Calculated properties

NbMo2PtTe8 (P2/m) was studied in optB88-vdW, where its atomic volume equals 27.8 Å³/atom.

Within PET-OMat-S (machine-learned potential), CeRuCo (Imma) is found to have an atomic volume of 16.4 Å³/atom.

Nb2SiC (P63/mmc) ((0001) plane strained biaxially by +2%) was studied in OFR2, where its atomic volume equals 14.0 Å³/atom.

C18H14O2Se2 (P-1) (at 1 GPa) was studied in BEEF-vdW, where its atomic volume equals 11.1 Å³/atom.

Within r2SCAN meta-GGA, Ca2Fe2N3 (C2/m) is found to have an atomic volume of 12.3 Å³/atom.

Ba2FeF6 (I4/mmm) (ferromagnetic (101) planes stacked antiferromagnetically) was studied in DFT (PBEsol), where its atomic volume equals 15.1 Å³/atom.

TiWRu3Co2Ni (I212121) (at 4 GPa) was studied in BEEF-vdW, where its atomic volume equals 12.9 Å³/atom.

Cu2ZnGeTe4 (I-42m) (-0.5% biaxial strain in the (110) plane) was studied in PET-OMAD-S (machine-learned potential), where its atomic volume equals 26.6 Å³/atom.

In experiments on Sr2GaTaO6 (I4/m), the volume is 12.27 Å³/atom (298 K, diffraction). Sr2GaTaO6 (I4/m) was studied in r2SCAN meta-GGA, where its atomic volume equals 12.3 Å³/atom.

Within MACE-MPA-0 (machine-learned potential), Y6IrO12 (R-3) (+3% strain applied along the [0001] axis) is found to have an atomic volume of 14.1 Å³/atom.

Within DFT (PBEsol), EuPd5 (P6/mmm) is found to have an atomic volume of 17.7 Å³/atom.

Within SOGGA, CuZnTe2 (P3m1) is found to have an atomic volume of 25.6 Å³/atom.